Calculated properties

## Rb₃GeSe₃ in C2/c, #15
a fit to the RPA's screening (on r2SCAN's bands) results
range-separation parameter: 1.15 Å⁻¹

## ε-Cu₃Sb
r2SCAN results
bulk modulus: 99 GPa

## GeTe in Pnma, #62, (001) surface plane
r2SCAN+D4 results
surface energy σ: 0.30 J/m2

## BeGeAs2 in I-42d
HSE06 results
calculated direct gap Eg^dir: 1.69 eV
density: 4.87 g/cm3
formation energy with respect to competing phases: -63 meV atom⁻¹

## CuMg₂GaS₄ in I4̄2m, #121
r2SCAN results
density: 3.13 g/cm3
formation energy with respect to competing phases: 38 meV atom⁻¹
atomization energy per atom: 3.90 eV atom⁻¹

## ZrNi₅B₂ in Immm, #71, (121) surface plane, sites: 2
RPA, on RPBE's structures results
adsorption energy of CO in the random phase approximation: -1.45 eV

## LiPd₂Ag₃ in Cmmm, #65, (131) surface plane
RPA, on RPBE's structures results
adsorption energy of OH in the random phase approximation: -0.20 eV
O adsorption energy (RPA): 1.26 eV
RPA adsorption energy of O relative to that of OH: 1.47 eV

## Au₂ZnAl in P4mm, #99, (110) surface plane
r2SCAN results
surface energy σ: 0.73 J/m2

## KRuO4 in I41/a
r2SCAN results
volume: 16.8 Å3/atom
experiment: volume 17.03 Å³/atom (diffraction)

## AgZnGaTe3 in I-42d
r2SCAN results
volume: 29.9 Å3/atom

## KGd(CO₃)₂ in C2/c, #15
an estimate of Ce³⁺'s light (r2SCAN+U ΔSCF and a learned potential's force constants, scaled to measurement) results
predicted energy of the 5d–4f luminescence of Ce³⁺: 3.16 eV

## Cu₇₂AgSi₂₃ in P6̄m2, #187
r2SCAN results
formation enthalpy: -0.05 eV atom⁻¹

## Zn₂GaO₂N in Cmc2₁, #36
r2SCAN+rVV10 results
density: 5.90 g/cm3
formation energy with respect to competing phases: 6 meV atom⁻¹
atomization energy per atom: 4.16 eV atom⁻¹

## Au8Sc7NbS16 in C2/m
r2SCANh results
formation enthalpy: -1.34 eV atom⁻¹

## Cu₆Sn₅ in C2/c, #15
LDA results
formation enthalpy: -0.04 eV atom⁻¹
experiment: formation enthalpy -77.4 kJ/mol (η', 298 K)

## Sc4S3 in Cmmm
r2SCAN results
formation enthalpy: -1.81 eV atom⁻¹

## CuBe₃S₄ in I4̄2m, #121
r2SCAN results
bulk modulus: 93 GPa

## Ca₃Ga₂Si₃O₁₂ garnet
r2SCAN+rVV10 results
ν of the most intense IR absorption: 836 cm-1
integrated intensity of the strongest infrared band: 4314 km/mol per formula unit
volume-normalized sum of all IR mode intensities: 67.98 km/mol per Å³
fraction of the total IR intensity in the strongest line: 30 %
ω_max(Γ) without LO-TO splitting: 1003 cm-1

## Fe5Co6Al in Immm
r2SCAN results
lowest E_f (antisite pair): -0.06 eV

## Hf5NiSn3 in P63/mcm, (10-10) surface, no spin
LDA results
vacuum work function: 4.54 eV

## BaCa₇Ta₁₂O₃₈ in R3, #146
r2SCAN results
formation enthalpy: -3.19 eV atom⁻¹

## Sc₅GeS₄ in I4/m, #87
r2SCAN results
degree of elongation of the equilibrium particle shape: 1
flatness of the minimum-surface-energy crystal shape: 1.02
Wulff-shape surface energy Σγ_hkl A_hkl/ΣA_hkl: 0.679 J/m2
formation energy of a 5 nm nanoparticle: -1.789 eV atom⁻¹
sphericity of the equilibrium crystal shape: 0.81

## LiPbI3 in R-3, ion: I, by: vacancy, directions: 1
r2SCAN+rVV10 (on a learned potential's structures, which DFT didn't relax again where its forces were small, with any size correction from that potential's own relaxations) results
migration energy for vacancy-mediated I diffusion along the most favorable pathway: 0.408 eV

## BaZnO₂ in Cmcm, #63
r2SCAN+rVV10 results
formation enthalpy: -2.32 eV atom⁻¹